According to r2SCAN meta-GGA, β-Ge3N4 ((0001) biaxial strain, ε = +2.4%) has a theoretical band gap of 1.91 eV. At the DFT (PBEsol) level, CuGaOTe (P3m1, trigonal) (under 1.5 GPa pressure) shows a theoretical band gap of 0.00 eV. At the GW (G0W0 from PBE) level, beta-CSi shows a theoretical band gap of 2.22 eV. When CSi (F-43m) is measured, the band gap is 2.23 eV (3C, 298 K, indirect). According to HSE06 hybrid DFT, Mg3P2 (Pn-3m) has a theoretical band gap of 1.75 eV. As measured, Mg3P2 (Ia-3) has a band gap of 1.6 eV (approximate value). According to optB88-vdW, InN4Sc2Y (I-4m2, tetragonal) ((001) biaxial strain, ε = -0.75%) has a theoretical band gap of 0.81 eV. At the rev-vdW-DF2 level, WPtSe2Te2 (P2/m) shows a theoretical band gap of 0.00 eV. According to HSEsol, Rb2S3 (Cmc2_1, orthorhombic) (in the unit cell of K2S3) has a theoretical band gap of 2.37 eV. According to HSE06+D3(BJ)-ATM, NaMgBO3 (C2/c) has a theoretical band gap of 5.66 eV. According to PBE+D3, AlGaO3 (R-3, rhombohedral) (ε = -3% along [11-20], all other strain components zero) has a theoretical band gap of 4.10 eV. In the lab, AlGaO3 (alloy, R-3c) shows a band gap of 6.45 eV (film, XPS energy-loss onset). According to LAK, C8TaTi6W (P2/m, monoclinic) (-2.25% axial strain in the [010] direction) has a theoretical band gap of 0.00 eV. At the DFT (PBEsol) level, AsBiLi6O8 (P2, monoclinic) shows a theoretical band gap of 1.99 eV. At the HSE06@PBE level, GeO2 (Cc, monoclinic) ((001) biaxial strain, ε = -0.75%) shows a theoretical band gap of 5.20 eV. Measurements on unstrained GeO2 (amorphous) find an optical gap of 5.63 eV.